AlSnTi4 (P-6m2) by r2SCAN => ΔEf -0.36 eV per atom
Fr2H4Pd (I4/mmm) by r2SCAN => ΔEf -0.31 eV per atom
Ba3Cl2Si (Immm) by HSE06 (remark: doubtful: it includes the strain energy of another functional's geometry) => ΔEf -1.55 eV per atom
Cu6MnRh2 (C2/m) by HSE06 (remark: doubtful: it includes the strain energy of another functional's geometry) => ΔEf -0.05 eV per atom
La4Zn4InGa3 (Pm) by r2SCAN => ΔEf -0.59 eV per atom
AlTa3 (Immm) by RPA@r2SCAN => ΔEf -0.08 eV per atom; vs expt.: AlTa3 (phase not stated): formation enthalpy -37.2 kJ/mol (298 K, Knudsen effusion mass spectrometry)
CuMn4V5 (P4/mmm) by r2SCAN => ΔEf -0.06 eV per atom
La2LiPt (Pmc2_1) by r2SCAN => ΔEf -0.61 eV per atom
AlAuCu2 (P4/mmm) by r2SCAN => ΔEf -0.20 eV per atom
BiSbTe3 (C2/m) by PET-MAD-S 1.6 (machine-learned potential) (remark: doubtful: it includes the strain energy of another functional's geometry) => ΔEf -0.19 eV per atom
zirconium dialuminide (ZrAl2) (I4_1/amd) by r2SCAN => ΔEf -0.57 eV per atom; vs expt.: ZrAl2 (P63/mmc): formation enthalpy -147 kJ/mol (give or take 0.024, at 298 K, from a review of thermodynamic studies)
CrO6PbSnSr (F-43m) by PBEsol => ΔEf -1.95 eV per atom
CoFe7 (Fm-3m) by PET-OMat-S (machine-learned potential) => ΔEf 0.09 eV per atom
As2Ga3N2Sb (Pm) by PBEsol => ΔEf -0.08 eV per atom
Au3Cr (I4/mmm) by PBEsol => ΔEf 0.08 eV per atom
CsF6LiZr (P-31c) by LDA (remark: doubtful: it includes the strain energy of another functional's geometry) => ΔEf -3.58 eV per atom
I6PbPd (R-3m) by r2SCAN+rVV10 => ΔEf -0.60 eV per atom
MgO16P4Pb2Zn (C2/m) by WC (remark: doubtful: it includes the strain energy of another functional's geometry) => ΔEf -1.82 eV per atom
LaNNi2Si (Cmcm) by MACE-MPA-0 (machine-learned potential) => ΔEf -0.80 eV per atom
Hg2SeTe (Cm) by PET-OMat-S (machine-learned potential) => ΔEf -0.16 eV per atom
Al3NbRu3Ti (Pmm2) by PBEsol => ΔEf -0.38 eV per atom
F6Li2MgZn (P4/mmm) by rev-vdW-DF2 => ΔEf -2.83 eV per atom
CuF6Ni (R-3) by r2SCAN (remark: doubtful) => ΔEf -1.77 eV per atom
Sc6P2SbAs3 (Cm) by HSE06 (remark: doubtful: it includes the strain energy of another functional's geometry) => ΔEf -1.54 eV per atom
Al3Pt5 (Cmmm) by RPA@r2SCAN => ΔEf -0.94 eV per atom; vs expt.: Al3Pt5 (Pbam): formation enthalpy -704 kJ/mol (quoted from the de Boer and Pretorius compilations)
AgSSeY (P2_1) by r2SCAN => ΔEf -1.51 eV per atom
LuN4O2Ta2Y (Fmm2) by r2SCAN+rVV10 (remark: doubtful: it includes the strain energy of another functional's geometry) => ΔEf -2.19 eV per atom
CuMn2Ni5 (I4/mmm) by r2SCAN => ΔEf -0.17 eV per atom
Hg2MgTe4Zn (I-42m) by HSE06 => ΔEf -0.54 eV per atom
P2STe2 (R-3m) by RPA@r2SCAN => ΔEf 0.15 eV per atom
GeNiTa (Pnma) by r2SCAN => ΔEf -0.45 eV per atom
Cd4S5Zn (I-4m2) by PET-MAD-S 1.6+D3(BJ) (machine-learned potential) => ΔEf -0.89 eV per atom